Computed values

Calculations on TiNbSe2Te2 [Pm, No. 6] with MACE-MPA-0 (machine-learned potential) yield a softest optical mode frequency at q = 0 (negative if unstable) of 74.56 cm⁻¹.
With PBEsol, we obtain for cubic cadmium difluoride (-3.6% isotropic strain within the (001) plane) a softest optical mode frequency at q = 0 (negative if unstable) of 235.4 cm⁻¹, an average electronic part of the relative permittivity of 2.920, a direction-averaged n(0) of 1.709 and an optical birefringence (extraordinary minus ordinary) of 0.026. Measurements on unstrained CdF2 (Fm-3m) find an electronic permittivity of 2.4 and a refractive index of 1.56 (at 589 nm, 298 K).
Calculations on NaCu2Br3 [Cmcm, No. 63] with AM05 yield a softest optical mode frequency at q = 0 (negative if unstable) of -54.34 cm⁻¹.
With PET-OMat-S (machine-learned potential), we obtain for Pd4SnN4 [P-43m, No. 215] a softest optical mode frequency at q = 0 (negative if unstable) of -107.1 cm⁻¹.
Calculations on YPb3 [Pm-3m, No. 221] (keeping the CaPb3 lattice) with PET-OMat-S (machine-learned potential) yield a softest optical mode frequency at q = 0 (negative if unstable) of 56.63 cm⁻¹.
With PET-MAD-S 1.6 (machine-learned potential), we obtain for Na2Au4CdS4 [Ibam, No. 72] a softest optical mode frequency at q = 0 (negative if unstable) of 29.24 cm⁻¹.
Calculations on L10 AuCu [P4/mmm, No. 123] (+2% (001) biaxial strain, out-of-plane dimension fixed) with PET-OMat-S (machine-learned potential) yield a softest optical mode frequency at q = 0 (negative if unstable) of 135.4 cm⁻¹.
Calculations on Rb3Cl2Br [P-3m1] with PBE yield a softest optical mode frequency at q = 0 (negative if unstable) of 59.11 cm⁻¹, an average electronic part of the relative permittivity of 2.657, a direction-averaged n(0) of 1.630 and an optical birefringence (extraordinary minus ordinary) of -0.003.